At the r2SCAN level, Au2 Cd4 Mg5 [C2/m] shows a volume of 20 Å³ per atom.
In the lab, LuSi2 (P6/mmm) shows a volume of 16.44 Å³/atom (diffraction). At the r2SCAN level, LuSi2 [I4/mmm] shows a volume of 18 Å³ per atom.
At the r2SCAN level, La16VSi11 [P-4] shows a volume of 29 Å³ per atom.
At the r2SCAN level, In1 Sb1 Zr22 [P-6m2] (non-spin-polarized) shows a volume of 23 Å³ per atom.